Computed values

crystal & symmetry & system & functional & remark & result & lab value \\
\hline
Ga$_3$AlAs$_3$Sb & Amm2 & - & r²SCAN & - & hole effective mass m$_h$* harmonically averaged over directions 0.128 m0 & - \\
FeNbO4 & I-4m2 & - & MACE-MPA-0 (machine-learned potential) & not the ground state & mean atomic volume 13 Å³ per atom & FeNbO4 (P2/c): volume = 10.82 Å³/atom (diffraction) \\
galaxite (MnAl$_2$O$_4$) & - & (001) biaxial strain, ε = -1.6% & GGA-PBEsol & - & max. atomic spin moment m$_s$ 3.798 Bohr magnetons; strain energy 4.130 meV per atom; direction-averaged in-plane stress σ$_{ip}$ (positive for tension) -4.213 GPa & unstrained MnAl2O4 (spinel, Fd-3m): ordered moment = 3.58 μB (for Mn, 4.2 K, tetrahedral site, inversion 0.042, not corrected for inversion, neutron diffraction) \\
MnP-type NiSi & - & - & WC & - & DOS within ~0.2 eV of E$_F$ 0.257 states/eV per atom & - \\
elpasolite Rb$_2$NaFeF$_6$ & - & - & HSE & - & max. atomic spin moment m$_s$ 4.344 Bohr magnetons & - \\
GaAlO3 & R3c & -3% uniaxial strain along [0001] & SCAN & - & calculated smallest direct gap 4.320 eV & GaAlO3 (alloy, R-3c): band gap = 6.45 eV (film, XPS energy-loss onset) \\
Fe$_2$PtPd$_2$Ni$_3$ & Pmm2 & - & EAM (force field) & - & lowest q = 0 optical phonon frequency ν$_{opt}$ (minus sign if imaginary) 97.51 1/cm & - \\
LuYbAl2O6 & P-3m1 & - & MACE-MPA-0 (machine-learned potential) & - & Voigt–Reuss–Hill shear modulus 64.30 GPa; polycrystalline Young's modulus (Hill) 169.6 GPa; elastic constant C$_{11}$ 210.1 GPa; elastic constant C$_{12}$ 113.5 GPa; elastic constant C$_{13}$ 118.9 GPa; elastic constant C$_{33}$ 297.7 GPa & - \\
PbGe$_2$Te$_2$Se & P1 & - & r²SCAN+rVV10 & doubtful & hole effective mass m$_h$* harmonically averaged over directions 0.127 m0 & - \\
SrAl2NbO6 & I-42m & - & r²SCAN & - & DOS within ~0.2 eV of E$_F$ 0.373 states/eV per atom & - \\
VCo$_2$AlO$_6$ & R3 & - & GGA-PBE & doubtful & mean atomic volume 9 Å³ per atom & - \\
AuGaSTe & R3m & - & GGA-PBE & - & lattice parameter a 4.240 Å; lattice parameter c 20.67 Å; density 6.599 g/cm³; mean nearest-neighbour distance 2.432 Å & - \\
Ni$_3$Sn$_2$Bi$_2$ & C2/m & - & LAK & - & DOS within ~0.2 eV of E$_F$ 0.419 states/eV per atom & - \\
TiV3O6 & R3 & - & MACE-MPA-0 (machine-learned potential) & - & mean atomic volume 11 Å³ per atom & - \\
SrMgFeH6 & F-43m & - & GGA-PBEsol & - & mean atomic volume 9 Å³ per atom & - \\
HfGeSi$_4$N$_8$ & Pm & - & GGA-PBEsol & - & lattice parameter a 7.803 Å; lattice parameter b 3.015 Å; lattice parameter c 7.827 Å; density 4.822 g/cm³; mean nearest-neighbour distance 1.761 Å; lattice parameter β (conventional cell) 117.2 ° & - \\